{"formula": "WCoSi4 (tungsten cobalt silicide)", "sg": "P4/mmm, no. 123", "xc": "SevenNet-0 (machine-learned potential)", "remark": "without LO-TO splitting", "maximum zone-center phonon frequency (no LO-TO splitting) [1/cm]": 396}
{"formula": "Cd3Hg3Se2Te4", "sg": "P3m1, no. 156", "xc": "PET-MAD-S 1.6 (machine-learned potential)", "remark": "without LO-TO splitting", "maximum zone-center phonon frequency (no LO-TO splitting) [1/cm]": 176}
{"formula": "TaAs (tantalum arsenide)", "sg": "I41md, no. 109", "case": "biaxially strained by +3% in the (110) plane", "experiment": "unstrained TaAs (non-centrosymmetric body-centred tetragonal, I41md): highest zone-centre phonon = 260.9 cm⁻¹ (single crystal, 300 K, polarized Raman scattering)", "xc": "GGA-PBEsol", "remark": "without LO-TO splitting", "maximum zone-center phonon frequency (no LO-TO splitting) [1/cm]": 251}
{"formula": "cubic K2SnBr6", "case": "biaxially strained by -1% in the (110) plane", "xc": "PET-MAD-S 1.6 (machine-learned potential)", "remark": "without LO-TO splitting", "maximum zone-center phonon frequency (no LO-TO splitting) [1/cm]": 219}
{"formula": "hcp Mg", "experiment": "highest zone-centre phonon = 7.23 THz (hcp, 290 K, Γ3+ mode, from force-constant fit to measured phonon data)", "xc": "vdW-DF-cx", "remark": "without LO-TO splitting", "maximum zone-center phonon frequency (no LO-TO splitting) [1/cm]": 264}
{"formula": "Li2SbVO6", "sg": "R-3", "xc": "GGA-PBEsol", "remark": "without LO-TO splitting", "maximum zone-center phonon frequency (no LO-TO splitting) [1/cm]": 797}
{"formula": "B2 IrAl", "xc": "GGA-PBE", "remark": "without LO-TO splitting", "maximum zone-center phonon frequency (no LO-TO splitting) [1/cm]": 279}
{"formula": "La5ScO9 (lanthanum scandium oxide)", "sg": "R3, no. 146", "xc": "MACE-MPA-0 (machine-learned potential)", "remark": "without LO-TO splitting", "maximum zone-center phonon frequency (no LO-TO splitting) [1/cm]": 579}
{"formula": "Mg2ZrTiO6 (magnesium zirconium titanium oxide)", "sg": "Fm-3m, no. 225", "xc": "MACE-MPA-0 (machine-learned potential)", "remark": "without LO-TO splitting", "maximum zone-center phonon frequency (no LO-TO splitting) [1/cm]": 889}
{"formula": "B2NP", "sg": "P3m1", "xc": "PET-OMAD-S (machine-learned potential)", "remark": "without LO-TO splitting", "maximum zone-center phonon frequency (no LO-TO splitting) [1/cm]": 964}
{"formula": "Cd4HgS5", "sg": "R3m", "xc": "Stillinger-Weber (force field)", "remark": "without LO-TO splitting", "maximum zone-center phonon frequency (no LO-TO splitting) [1/cm]": 380}
{"formula": "Ti3Co3GeSi2", "sg": "P-62m, no. 189", "xc": "SevenNet-l3i5 (machine-learned potential)", "remark": "without LO-TO splitting", "maximum zone-center phonon frequency (no LO-TO splitting) [1/cm]": 386}
{"formula": "SnGeO4", "sg": "Cmmm", "xc": "GGA-PBE", "remark": "without LO-TO splitting", "maximum zone-center phonon frequency (no LO-TO splitting) [1/cm]": 756}
{"formula": "CoNiAl2 intermetallic", "sg": "P4/mmm, no. 123", "case": "pressurized to 4 GPa", "xc": "MEAM (force field)", "remark": "doubtful: it relaxed to a cell whose proportions differ from the given one's by over 8%; without LO-TO splitting", "maximum zone-center phonon frequency (no LO-TO splitting) [1/cm]": 454}
{"formula": "KLiNb2O6 (potassium lithium niobium oxide)", "sg": "R32, no. 155", "xc": "SevenNet-0 (machine-learned potential)", "remark": "without LO-TO splitting", "maximum zone-center phonon frequency (no LO-TO splitting) [1/cm]": 861}
{"formula": "HfWO5 (hafnium tungsten oxide)", "sg": "Pmma, no. 51", "case": "pressurized to 5 GPa", "xc": "GGA-PBEsol", "remark": "without LO-TO splitting", "maximum zone-center phonon frequency (no LO-TO splitting) [1/cm]": 992}